First-principles data

We ran Boltzmann equation in PET-MAD (on a structure that the potential relaxed and DFT didn't) on trigonal calcium bismuthide (P3̄m1, trigonal) (temperature: 300) and found that its free path beyond which half of the heat is carried at 300 K by the Boltzmann equation in a learned potential is 38.8 nm.
When Na2SnSb2 (I-42d) is calculated with r²SCAN, the magnetic moment is 0.00 μB per atom.
When C15 CaAl₂ is calculated with r2SCAN, for the best-conducting or the mean polarisation (remark: above a zero of ε1 at 2.29 eV that is too damped to count), the energy of the lowest plasmon for the best-conducting or the mean polarisation is 13.26 eV.
When PdBiPo (P213) is calculated with isotropic Eliashberg theory in PBEsol, the superconducting temperature by isotropic Eliashberg theory is 0.2 K.
When monoclinic ordered TlI₁.₅Br₀.₅ (C2/m, monoclinic) is calculated with r2SCAN+rVV10 (remark: without LO-TO splitting), the highest zone-center phonon is 148 cm⁻¹.
We ran r²SCAN on orthorhombic DyPtGe (Pnma, orthorhombic) and found that its volume is 19.2 Å³ per atom. In the lab, DyPtGe (Pnma) shows a volume of 19.21 Å³/atom (diffraction).
When rhombohedral potassium hexafluorovanadate(V) (R3̄, rhombohedral) is calculated with r2SCAN, of the electrons alone, at long wavelengths, the birefringence is 0.019 and the refractive index is 1.577.
We ran r²SCAN on Nb3GaN (Cmcm) and found that its density is 8.29 g/cm³, its energy above competing phases is 8 meV/atom, its cohesive energy is 6.19 eV/atom and its states at Fermi level is 0.45 per eV per atom.
We ran r²SCAN on rhombohedral Ba₂CuZn (R3m, rhombohedral) and found that its formation energy is -0.12 eV per atom.
When rhombohedral Bi₂Ge₃Te₆ (R3m, rhombohedral) is calculated with r2SCAN+D4, the reflectance at 633 nm is 64 %, the share of sunlight that a flat surface absorbs is 38 % and the transmittance of daylight through a film 10 nm thick is 8 %.
When tetragonal Na₂WS₄ (I4̄2m, tetragonal) is calculated with r²SCAN, the density is 3.14 g/cm³, the energy above competing phases is 25 meV/atom and the cohesive energy is 4.10 eV/atom.
We ran r²SCAN on monoclinic ScRh₄Ir (C2/m, monoclinic) and found that its volume is 14.5 Å³ per atom.
When K2PdBr6 (I4/m) is calculated with r2SCAN+rVV10, the volume is 29.1 Å³ per atom.
When monoclinic ScTh₂Te₄ (C2/m, monoclinic) is calculated with r2SCAN+rVV10, from the optical spectrum, the plasma energy of the free electrons is 2.06 eV.
We ran r²SCAN on monoclinic KC₂N₂I (C2/m, monoclinic) and found that its highest vibration at Γ, without the longitudinal shift is 2179 cm⁻¹, its strongest Raman line between 120 and 400 cm⁻¹ is 347 cm⁻¹, its scattering efficiency of the strongest Raman line between 120 and 400 cm⁻¹ is 70.8 10⁻⁹ per cm and steradian, its scattering efficiency of all the Raman lines between 120 and 400 cm⁻¹, longitudinal ones aside is 95.5 10⁻⁹ per cm and steradian and its share of the strongest Raman line between 120 and 400 cm⁻¹ in the spectrum's area is 13 %.
We ran r2SCAN+rVV10 on tetragonal Re₂Cu₈Al₅ (I4/mmm, tetragonal) (wavelength: 633, thickness: 10) and found that its chroma C* is 8, its share of sunlight that a flat surface absorbs is 38 %, its transmittance of daylight through a film 10 nm thick is 32 %, its width of the hyperbolic range of photon energy is 0.00 eV and its contrast of the reflectance between polarisations at 633 nm is 27 points.